DFT results

Task: estimate the PET-OMat-S (machine-learned potential) result for SnPd (R-3m, No. 166).
Answer: energy relative to the Pnma phase 159.2 meV per atom

Q: What does MACE-MPA-0+D3(BJ) (machine-learned potential) give for Sn3MgO4 (Pm, No. 6) (at 2 GPa)?
A: The average volume per atom is 16.5 A^3/atom.

Task: estimate the DFT (PBEsol) result for Mg6S2SeTe3 (Cm, No. 8).
Answer: electron effective mass 0.20 m_0

Task: estimate the DFT (PBE) result for ordered Si0.5Ge0.375Sn0.125 (Cm, No. 8) (+1.6% strain applied along the [010] axis).
Answer: average volume per atom 23.6 A^3/atom

Q: What does DFT (LDA) give for PbF2 (Fm-3m) (-1.5% biaxial strain in the (111) plane)?
A: The average volume per atom is 16.0 A^3/atom.
Experimentally, unstrained PbF2 (Fm-3m) has a volume of 17.38 Å³/atom (diffraction).

Task: estimate the PET-MAD-S 1.6 (machine-learned potential) result for V2H (C2/m) (+3% biaxial strain in the (001) plane).
Answer: average volume per atom 9.8 A^3/atom

Task: estimate the AM05 result for ZrHfMg2O6 (Fm-3m, No. 225).
Answer: calculated minimum direct band gap 0.812 eV

Q: What does DFT (PBE) give for Cr23B2C4 (Imm2, No. 44)?
A: The maximum atom-resolved spin moment is 0.000 Bohr magnetons.

Task: estimate the DFT (PBEsol) result for NiO (R-3m) (+2% uniaxial strain along [11-20], other dimensions held) (remark: doubtful).
Answer: electron effective mass 0.92 m_0

Task: estimate the DFT (PBEsol) result for HfK2F6 (C2/c, No. 15) ((001) biaxial strain, ε = +1%).
Answer: strain energy Es 0.536 meV per atom and direction-averaged in-plane stress σip (positive for tension) 0.785 GPa

Q: What does PET-OMAD-S (machine-learned potential) give for Ti2CaBaO6 (Fm-3m, No. 225) ((110) biaxial strain, ε = +2%)?
A: The strain energy Es is 10.30 meV per atom and the direction-averaged in-plane stress σip (positive for tension) is 6.684 GPa.

Q: What does rSCAN give for Al5GaP6 (Cm, No. 8) (remark: doubtful: it includes the strain energy of another functional's geometry)?
A: The enthalpy of formation is -0.72 eV atom⁻¹.

Q: What does DFT (PBE) give for GdAgPb (P63/mmc)?
A: The maximum atom-resolved spin moment is 6.850 Bohr magnetons.

Q: What does rSCAN give for an atomically thin sheet of InTaPCl (biaxially strained in plane by +3%)?
A: The strain energy Es is 19.00 meV per atom and the average in-plane stress σ2D (+ tensile, − compressive) is 4.039 N/m.

Q: What does PET-OMat-S (machine-learned potential) give for Mg2GeSiN4 (P21, No. 4)?
A: The average volume per atom is 11.4 A^3/atom.

Task: estimate the MACE-MPA-0 (machine-learned potential) result for Ni4Ti4GeSi3 (Pm, No. 6) (at 8 GPa).
Answer: average volume per atom 12.9 A^3/atom